Simulation summary

Compound & Symmetry & Case & Method & Result & lab value \\
\hline
CrRh2Te4 & C2/m & - & r2SCAN+rVV10 & V/N 23 A^3/atom & - \\
SnSe doped to 10^18.1 cm⁻³ with sodium and grown at 200 °C with the anion chemical potential a fraction 1 of the way from the anion-poor to the anion-rich limit & - & - & r2SCAN & log10 of the hole concentration in cm⁻³ 18.84; supersaturation in energy terms -0.220 eV & - \\
lautite (CuAsS) & Pnma & - & r2SCAN+rVV10 & V/N 19 A^3/atom & volume = 19.35 Å³/atom (298 K, diffraction) \\
NPThZn & R-3m & (11-20) surface & HSE06, with the vacuum from r2SCAN+rVV10 & HSE06 ionisation potential (IP) 4.13 eV; electron affinity (EA) from the HSE06 hybrid functional 2.29 eV & - \\